Simulation summary

Calculations on rhombohedral Zn2CoGa3O8 (space group R-3m, no. 166) with r²SCAN yield a bulk modulus of 204 GPa.
Calculations on tetragonal ordered In0.5Al0.5P (space group I-42d, no. 122) with DD-RSH-CAM with spin-orbit coupling yield a theoretical difference between the lowest direct and fundamental band gaps (E_dir − Eg) in DD-RSH-CAM of 0.00 eV.
With r²SCAN, we obtain for tetragonal Th2Pa2SnN4Te (space group P4/mmm, no. 123) a magnetic moment of 0.00 Bohr magnetons per atom.
Calculations on tetragonal PbSe2 (space group I4/mcm, no. 140) with r²SCAN+rVV10 yield a volume of 26.8 A^3/atom.
With r²SCAN+rVV10, we obtain for K2PbTeCl2 (space group I4/mmm) a ρ of 4.12 g/cm³ and an E_coh of 3.27 eV/atom.
With r²SCAN+rVV10, we obtain for Lu4Pt3P4 (space group P-43m) a heat of formation of -1.11 eV/atom.
Calculations on monoclinic Mg6Ge2C3 (space group C2/m, no. 12) with HSE yield a volume of 18.5 A^3/atom.
Calculations on tetragonal PmCu2BS4 (space group I-42m, no. 121) with HSE (remark: 4f levels left out) yield a theoretical smallest direct band-gap energy Eg,dir of 1.09 eV.
Calculations on orthorhombic BiInO3 (space group Pnma, no. 62) with r²SCANh yield a static εr of 48.5. Experiment gives BiInO3 (Pnma) a static permittivity of 45 (film, impedance analyser).
Calculations on hexagonal Re14RuOs (space group P-6m2, no. 187) with r²SCAN yield a TDDFT reflectance at 58.4 nm of 49.7 %, a TDDFT reflectance at 30.4 nm of 0.29 %, an absorption length at 58.4 nm (TDDFT) of 3.9 nm and an absorption length at 30.4 nm (TDDFT) of 37.2 nm.
With B3LYP, we obtain for monoclinic CaGe3Se4 (space group Pm, no. 6) a theoretical smallest direct band-gap energy Eg,dir of 1.87 eV and a ρ of 4.45 g/cm³.
With r²SCAN, we obtain for orthorhombic YCrS3 (space group Pnma, no. 62) a ρ of 4.13 g/cm³, a signed distance to the hull of all other phases (positive above) of 20 meV/atom and an E_coh of 4.99 eV/atom.
Calculations on hexagonal DyMnO3 (space group P63cm, no. 185) with r²SCAN+U yield a ρ of 7.10 g/cm³ and a signed distance to the hull of all other phases (positive above) of -34 meV/atom.
With HSE, we obtain for tetragonal ordered ZnGe0.5Si0.5As2 (space group I-4, no. 82) a theoretical smallest direct band-gap energy Eg,dir of 1.52 eV.
Calculations on orthorhombic RuTe2 (gap: G0W0, wavelength: 365, period: 100, width: 30, height: 150) with r²SCAN with the gap of G₀W₀@r²SCAN, with independent particles yield a film refractive index at 365 nm of 4.01 and a film extinction coefficient at 365 nm of 2.95.
Calculations on a (10-10) slab of trigonal WS2 (space group P31m, no. 157) with r²SCAN+rVV10 (remark: perhaps lowered by a distortion) yield a γ_surf of 0.77 J/m^2.